Simulation summary

hexagonal LaRh$_{2}$Cu$_{3}$ (P6/mmm, No. 191) by r2SCAN → cell volume per atom 16 A^3/atom
cubic PtSiSb (P2$_{1}$3, No. 198) by r2SCAN → cell volume per atom 20 A^3/atom; vs measured: PtSiSb (Pbca): volume 18.99 Å³/atom (diffraction)
tetragonal Fe$_{2}$ThO$_{4}$ (I4$_{1}$/amd, No. 141) by r2SCAN+U → cell volume per atom 13 A^3/atom
orthorhombic PbSiS₃ (Cmce, #64) by r2SCAN → cell volume per atom 26 A^3/atom
tetragonal CmTlPb$_{2}$Po$_{4}$ (I4/mmm, No. 139) by r2SCAN → cell volume per atom 37 A^3/atom
cubic TaRe (Pm$\bar{3}$m, No. 221), NSP calculation by r2SCAN → cell volume per atom 16 A^3/atom
orthorhombic Ba$_{2}$Mn$_{2}$BiAs$_{3}$ (Imm2, No. 44) by r2SCAN → cell volume per atom 27 A^3/atom
tetragonal Hf$_{5}$ZnTe$_{2}$ (I4/mcm, No. 140) by r2SCAN+rVV10 → cell volume per atom 20 A^3/atom
cubic FeF$_{3}$ (P4$_{3}$32, No. 212) by r2SCAN+U → cell volume per atom 15 A^3/atom; vs measured: FeF3 (R-3c): volume 12.98 Å³/atom (diffraction)
BeSO4 (Pc) by HSE06 → cell volume per atom 12 A^3/atom; vs measured: BeSO4 (I-4): volume 11.59 Å³/atom (diffraction)
CeAlSi (I41md) by r2SCAN → cell volume per atom 22 A^3/atom
orthorhombic Cr₂MnC (Pnma, #62) by PBE → cell volume per atom 10 A^3/atom